MgPbSn₂S₃Se in Pm, #6 by PBEsol (remark: without LO-TO splitting) → highest zone-center phonon frequency 239 cm-1
ordered Cd₀.₇₅Zn₀.₂₅Te in Amm2, #38, +3% strain along [100], no Poisson relaxation by r2SCAN (remark: without LO-TO splitting) → highest zone-center phonon frequency 156 cm-1
TlNbOBr₄ in C2, #5, +1.8% shear, axes [010] and [100] by rVV10 (remark: without LO-TO splitting) → highest zone-center phonon frequency 645 cm-1
Sn₅GeAs₆ in Cm, #8 by rVV10 (remark: without LO-TO splitting) → highest zone-center phonon frequency 234 cm-1
Rh₆CuNiAl₄ in I4/mmm, #139, -2.25% (100) biaxial strain by PBEsol (remark: without LO-TO splitting) → highest zone-center phonon frequency 393 cm-1
HfCo₂Au in P4/mmm, #123 by PBEsol (remark: without LO-TO splitting) → highest zone-center phonon frequency 251 cm-1
La₅YAu₄Hg₂ in I4mm, #107 by r2SCAN (remark: without LO-TO splitting) → highest zone-center phonon frequency 126 cm-1
Co₂NiAl₃ in P4/mmm, #123 by HSE06 (remark: without LO-TO splitting) → highest zone-center phonon frequency 428 cm-1
MgMoN₂ in P6₃mc, #186 by r2SCAN (remark: without LO-TO splitting) → highest zone-center phonon frequency 877 cm-1
HfO₂ in Pmn2₁, #31 by r2SCAN+D3(BJ)-ATM (remark: without LO-TO splitting) → highest zone-center phonon frequency 696 cm-1; vs measured: HfO2 (P21/c): highest zone-centre phonon 773 cm⁻¹ (Raman scattering)
CaAu₂In in P4/mmm, #123 by r2SCAN (remark: without LO-TO splitting) → highest zone-center phonon frequency 195 cm-1
ScCu₄Au in F-43m, #216, keeping the ScNi₄Au lattice by SevenNet-0 (machine-learned potential) (remark: without LO-TO splitting) → highest zone-center phonon frequency 347 cm-1
TiNb₂Sn in P4₂/mmc, #131 by MACE-MPA-0 (machine-learned potential) (remark: without LO-TO splitting) → highest zone-center phonon frequency 261 cm-1
Ti₄PtCu in P4/mmm, #123, keeping the Ti₄PtAg lattice by PBEsol (remark: without LO-TO splitting) → highest zone-center phonon frequency 288 cm-1
Cd₅Hg₂S₆Se in Imm2, #44, -2% [100] uniaxial strain by PBEsol (remark: without LO-TO splitting) → highest zone-center phonon frequency 288 cm-1
TiNbMoCu in F-43m, #216, -1% (001) biaxial strain by HSEsol (remark: without LO-TO splitting) → highest zone-center phonon frequency 248 cm-1
ScGe₂ in Cmcm, #63, +3.6% [001] uniaxial strain by PBEsol (remark: without LO-TO splitting) → highest zone-center phonon frequency 267 cm-1
Na₂YBiTe₃Se in Pm, #6, -1% (010) biaxial strain by PBEsol (remark: without LO-TO splitting) → highest zone-center phonon frequency 179 cm-1
ScBi₂SbS₆ in P1, #1, -1.2% [001] uniaxial strain by r2SCAN (remark: without LO-TO splitting) → highest zone-center phonon frequency 357 cm-1
Ba₃SiO in Imma, #74, at p = 6 GPa by r2SCAN (remark: without LO-TO splitting) → highest zone-center phonon frequency 367 cm-1
AgCd₂AlTe₄ in I-42m, #121, (001)-plane biaxial strain: +3%, cell clamped out of plane by PET-OMAD-S (machine-learned potential) (remark: without LO-TO splitting) → highest zone-center phonon frequency 277 cm-1
AlHfZn4 in P6/mmm by PBEsol (remark: without LO-TO splitting) → highest zone-center phonon frequency 289 cm-1
MnGaGe in P4/nmm, +1.5% shear strain between [110] and [001] by PBEsol (remark: without LO-TO splitting) → highest zone-center phonon frequency 278 cm-1
SrB₂C₂ in I4/mcm, #140 by PET-OMAD-S (machine-learned potential) (remark: without LO-TO splitting) → highest zone-center phonon frequency 1272 cm-1
MgGaP in P4/nmm, #129 by HSE06 (remark: without LO-TO splitting) → highest zone-center phonon frequency 361 cm-1
Cd6TiO8 in Fm-3m by r2SCAN+D3(BJ) (remark: without LO-TO splitting) → highest zone-center phonon frequency 584 cm-1
MoCuNi₂ in I-4m2, #119 by HSE06 (remark: without LO-TO splitting) → highest zone-center phonon frequency 271 cm-1
In₂BiSbS₂ in Cm, #8 by SevenNet-0+D3(BJ) (machine-learned potential) (remark: without LO-TO splitting) → highest zone-center phonon frequency 251 cm-1
Hf₂Nb₅ in R-3m, #166 by r2SCAN (remark: without LO-TO splitting) → highest zone-center phonon frequency 189 cm-1
TlMgRhI₆ in P312, #149 by HSE06 (remark: without LO-TO splitting) → highest zone-center phonon frequency 219 cm-1
Nb₂Cr₃Mo in R-3m, #166, -0.5% (0001) biaxial strain by HSE06 (remark: without LO-TO splitting) → highest zone-center phonon frequency 400 cm-1
ordered BeCd₀.₅Hg₀.₅Te₂ in I-4, #82 by PET-OMat-S+D3(BJ) (machine-learned potential) (remark: without LO-TO splitting) → highest zone-center phonon frequency 475 cm-1